Sr3BeN2O (P4/mmm); r²SCAN; lattice parameter a: 3.771 Å; lattice parameter c: 8.460 Å
Sn2O3, Bi dopant on a Sn site (6-fold site) in a sheet, 1 of 12 replaced; r²SCAN; lattice parameter a: 3.267 Å; lattice parameter b: 15.02 Å; thickness excluding van der Waals radii: 5.060 Å; average distance from the dopant site to its 6 nearest neighbors: 2.354 Å; change in the in-plane area per atom: 1.999 %
Y3Si2 (P4/mbm); r²SCAN; lattice parameter a: 7.496 Å; lattice parameter c: 4.245 Å
YSc2In3N6 (Pmmm, #47), S dopant on a N site (next to 4 In and 2 Sc), 1 of 24 replaced; r²SCAN; lattice parameter a: 3.303 Å; lattice parameter b: 4.734 Å; lattice parameter c: 9.921 Å; average distance from the dopant site to its 6 nearest neighbors: 2.530 Å; ΔV/V (per-atom volumes): 2.695 %
antiperovskite MgCo3C; r²SCAN; lattice parameter a: 3.754 Å [lab value: a = 3.802 Å (powder X-ray diffraction)]
K2Ag2GeSe4 (Fddd, #70); r²SCAN; lattice parameter a: 6.657 Å; lattice parameter b: 13.87 Å; lattice parameter c: 21.88 Å; theoretical density: 4.486 g/cm3; mean distance to the closest neighbouring atom: 2.627 Å; smallest interatomic separation: 2.379 Å [lab value: a = 6.613, b = 13.776, c = 21.822 Å (on the paper's own axes); K2Ag2GeSe4 (orthorhombic): density = 4.56 g/cm³ (X-ray density)]
Al6Ge5 (R-3c), Ru substituting for Al, 1 in 24; r²SCAN; lattice parameter a: 11.44 Å; lattice parameter c: 11.56 Å; average distance from the dopant site to its 5 nearest neighbors: 2.571 Å; ΔV/V (per-atom volumes): -1.162 %
D03 Fe3Ga (Fm-3m, #225), Sc dopant on a Ga site, 12.5% Sc substitution; r²SCAN; lattice parameter a: 5.830 Å; average distance from the dopant site to its 8 nearest neighbors: 2.562 Å; ΔV/V (per-atom volumes): 1.811 %